{"compound": "YTeI", "space_group": "Pmmn", "method": "rev-vdW-DF2", "volume [Å³ per atom]": 37.7}
{"compound": "cesium rubidium bromide CsRb₄Br₅", "space_group": "C2/m", "method": "r²SCAN+rVV10", "net magnetic moment [μB per atom]": 0.00}
{"compound": "TlAgCdSe2", "space_group": "Pnma", "method": "r²SCAN+rVV10", "theoretical least direct gap [eV]": 1.04}
{"compound": "Rh2Pt6B", "space_group": "Fm-3m", "method": "DFT (PBE)", "volume [Å³ per atom]": 14.7}
{"compound": "potassium chromium fluoride KCrF₄", "space_group": "Cmc2₁", "method": "DFT (PBE)", "net magnetic moment [μB per atom]": 0.00}
{"compound": "S6Cl2", "space_group": "C2", "method": "r²SCAN+D4", "theoretical least direct gap [eV]": 2.49}
{"compound": "NpPd₂Al₃ intermetallic", "space_group": "P6/mmm", "method": "DFT (PBE)", "volume [Å³ per atom]": 17.9}
{"compound": "K2PdI4", "space_group": "P4/mmm", "method": "hybrid DFT (HSE06)", "theoretical band gap [eV]": 1.57}
{"compound": "Ga₁₁Hg₇Ge₇P₂₅", "space_group": "P1", "system": "gap: HSE06, wavelength: 827, thickness: 500", "method": "an independent-particle absorption spectrum (r²SCAN, shifted to HSE06's gap)", "theoretical height of the onset of absorption above the band gap [eV]": 0.23, "refractive index at 827 nm": 3.61, "birefringence at 827 nm": 0.125}
{"compound": "Ta₃W₅Ni₄ intermetallic", "space_group": "P4/mmm", "method": "DFT (r2SCAN)", "formation energy [eV per atom]": -0.17}
{"compound": "lithium ytterbium oxide", "space_group": "I4₁/amd", "method": "DFT (r2SCAN)", "formation energy [eV per atom]": -2.91}
{"compound": "dicobalt silicide", "space_group": "Pnma", "method": "DFT (r2SCAN)", "magnetisation [T]": 0.57, "size of the spin polarisation at Fermi level [%]": 29}
{"compound": "SrHF₃", "space_group": "P4/nmm", "method": "DFT (PBE)", "theoretical band gap [eV]": 7.01}
{"compound": "vanadium sesquioxide", "space_group": "Cmc2₁", "method": "r²SCAN+U", "volume [Å³ per atom]": 16.1, "experimental value": "V2O3 (R-3c): volume 9.88 Å³/atom (diffraction)"}
{"compound": "WNBr₃", "space_group": "Cmc2₁", "method": "r²SCAN+rVV10", "bulk modulus [GPa]": 13}
{"compound": "Be₂LiP₂N₅", "space_group": "Cmc2₁", "method": "hybrid DFT (HSE06)", "theoretical least direct gap [eV]": 6.39}
{"compound": "rubidium lutetium magnesium selenide RbLuMg₃Se₅", "space_group": "P6₃mc", "method": "DFT (r2SCAN)", "formation energy [eV per atom]": -1.64}
{"compound": "potassium lutetium gold oxide K₂Lu₅Au₃O₁₀", "space_group": "R3m", "method": "hybrid DFT (HSE06)", "theoretical least direct gap [eV]": 3.59}
{"compound": "cesium calcium bromide Cs₂CaBr₄", "space_group": "I4/mmm", "system": "no spin", "method": "r²SCAN+rVV10", "theoretical band gap [eV]": 4.99}
{"compound": "PuPt3", "space_group": "Pm-3m", "method": "DFT (r2SCAN)", "density [g/cm³]": 19.43, "energy above competing phases [meV/atom]": -16, "cohesive energy [eV/atom]": 5.94}
{"compound": "barium magnesium tin arsenide BaMg₄SnAs₂", "space_group": "R-3m", "method": "vdW-DF-cx", "density [g/cm³]": 3.97, "energy above competing phases [meV/atom]": 18}
{"compound": "ZnS2O7", "space_group": "P-1", "method": "DFT (PBE)", "net magnetic moment [μB per atom]": 0.00}
{"compound": "cesium potassium antimonide Cs₂KSb", "space_group": "Cmcm", "method": "DFT (PBE)", "formation energy [eV per atom]": -0.31}
{"compound": "Rb2AgInCl6 double perovskite", "space_group": "Fm-3m", "system": "gap: HSE06, wavelength: 589, thickness: 500", "method": "r²SCAN+rVV10 with independent particles and HSE06's gap, where absorption reaches 1 per μm", "photon energy at which absorption reaches 1 per μm [eV]": 3.07}
{"compound": "Li₂BrCl", "space_group": "P-4m2", "method": "DFT (PBE)", "formation energy [eV per atom]": -1.72}
{"compound": "Mg2CdF6", "space_group": "P-31m", "method": "DFT (r2SCAN)", "net magnetic moment [μB per atom]": 0.00}
{"compound": "Tc₂OBr₄Cl₂", "space_group": "C2/m", "method": "r²SCAN+rVV10", "largest atomic moment [μB]": 1.28, "magnetisation [T]": 0.00, "lead of parallel spins over the best other order [meV per magnetic atom]": -134}
{"compound": "cobalt titanium tantalum telluride Co₂TiTa₂Te₄", "space_group": "P-3m1", "method": "r²SCAN+rVV10", "volume [Å³ per atom]": 24.1}
{"compound": "ZrCu₄Ag intermetallic", "space_group": "F-43m", "method": "the RPA on formation and cohesion (on PBEsol's orbitals)", "cohesive energy by the RPA [eV per atom]": 3.76}
{"compound": "Ta3Ni5Se", "space_group": "P4/nmm", "method": "r²SCAN+rVV10", "theoretical band gap [eV]": 0.00}
{"compound": "radium strontium thorium oxide RaSrTh₂O₆", "space_group": "Pmc2₁", "method": "DFT (r2SCAN)", "volume [Å³ per atom]": 17.9}
{"compound": "LaRh₂Be₂ intermetallic", "space_group": "I4/mmm", "method": "DFT (r2SCAN)", "volume [Å³ per atom]": 15.8}